compound  space group  system  method  remark  result  expt.
Ag2Ga2S3Te  C2  +1.5% biaxial strain in the (001) plane  HSE06  -  computed smallest direct gap 1.808 eV; energy relative to the unstrained cell 2.490 meV/atom; mean in-plane stress, positive in tension 1.115 GPa  -
AcScWO<sub>6</sub>  P312  -  HSE12+SOC  -  computed smallest direct gap 5.160 eV  -
RbNaH<sub>2</sub>I<sub>4</sub>  I222  -  LDA  -  computed smallest direct gap 3.499 eV  -
BaO  P6<sub>3</sub>/mmc  -  HSE06  -  computed smallest direct gap 3.419 eV  BaO (NaCl type, Fm-3m): smallest direct gap 3.98 eV (single crystal, 2 K, direct gap at X point)
CoAsO<sub>4</sub>  C2/m  P = 2 GPa  HSE06+D3(BJ)  -  computed smallest direct gap 4.621 eV  -
Cu<sub>2</sub>InGaO<sub>4</sub>  P-6m2  -  MS0  -  computed smallest direct gap 1.532 eV  -
cubic CsCdCl3  Pm-3m  +4.5% biaxial strain in the (001) plane  r2SCAN  -  computed smallest direct gap 2.690 eV  unstrained CsCdCl3 (P63/mmc): optical gap 4.75 eV (optical absorption)
Ga2ZnSeSTe2  P1  -  r2SCAN  -  computed smallest direct gap 1.736 eV  -
BaMgSe2O6  R-3  -  r2SCANh+SOC  -  computed smallest direct gap 5.709 eV  -
Sn<sub>3</sub>N<sub>4</sub>  Pnma  -  HSE06  -  computed smallest direct gap 1.445 eV  Sn3N4 (γ, spinel, Fd-3m): band gap 1.55 eV
HgGa<sub>2</sub>S<sub>2</sub>Se<sub>2</sub>  C2  P = 3 GPa  HSE06  -  computed smallest direct gap 2.266 eV  -
AlBAs2  P-4m2  -0.8% uniaxial strain along [001]  TPSSh  -  computed smallest direct gap 1.308 eV  -
Ba2SnI6  C2/m  -  HSE06  -  computed smallest direct gap 3.166 eV  -
Ga2BAs3  I-4m2  -1.5% biaxial strain in the (001) plane  PBEsol+D3(BJ)  -  computed smallest direct gap 0.476 eV  -
CdHg<sub>2</sub>Zn<sub>2</sub>Te<sub>5</sub>  R3m  -  PBE0-1/3  -  computed smallest direct gap 2.029 eV  -
Rb2H2Te  C2/c  +1.6% biaxial strain in the (100) plane, other dimensions held  DD-RSH-CAM  doubtful: the step to a band edge, which was taken from another method's bands, may not hold here  computed smallest direct gap 4.971 eV  -
CS<sub>2</sub>  Cmce  -  GLLB-SC  -  computed smallest direct gap 5.181 eV  -
K<sub>4</sub>H<sub>2</sub>ClBr  P2/m  P = 6 GPa  BLYP  -  computed smallest direct gap 4.388 eV  -
CdZrSeO<sub>6</sub>  P312  -  PBEsol  -  computed smallest direct gap 1.423 eV  -
ZnCd<sub>2</sub>S<sub>2</sub>Se  Imm2  -  HSE06  -  computed smallest direct gap 2.022 eV  -
BaLiN  I4mm  -  r2SCAN  -  computed smallest direct gap 1.292 eV  -
ScAl3O6  P-6m2  -  HSE12  -  computed smallest direct gap 5.511 eV  -
wurtzite AlAs  P63mc  -  r2SCAN+D3(BJ)  -  computed smallest direct gap 2.332 eV  AlAs (phase not stated): smallest direct gap 3.13 eV (4 K)
Zn2SSe  I-42d  +0.5% biaxial strain in the (110) plane  DD-RSH-CAM  -  computed smallest direct gap 3.304 eV  -
AgCu<sub>2</sub>PS<sub>4</sub>  Pmn2<sub>1</sub>  -1.6% (001) biaxial strain  B3PW91  -  computed smallest direct gap 3.017 eV  -
La<sub>3</sub>O<sub>4</sub>Br  P4/mmm  -  DD-r2SCANH  -  computed smallest direct gap 5.173 eV  -
AlGaSe<sub>5</sub>  I-4  -  DD-PBE0  -  computed smallest direct gap 2.348 eV  -
KBa<sub>2</sub>SbO  P4/mmm  -  PBEsol+D3  -  computed smallest direct gap 0.250 eV  -
AgZn2InSe4  I-42m  -3% biaxial strain in the (001) plane  PBEsol  -  computed smallest direct gap 0.335 eV  -
trigonal AgC2N3  P3121  +3% uniaxial strain along [1-100], other dimensions held  PBEsol  -  computed smallest direct gap 3.158 eV  -
GeGa<sub>2</sub>O<sub>4</sub>  Ama2  -  HSE06  -  computed smallest direct gap 4.733 eV  -
Cd6SeS5  P-62m  -  HSEsol  -  computed smallest direct gap 1.342 eV  -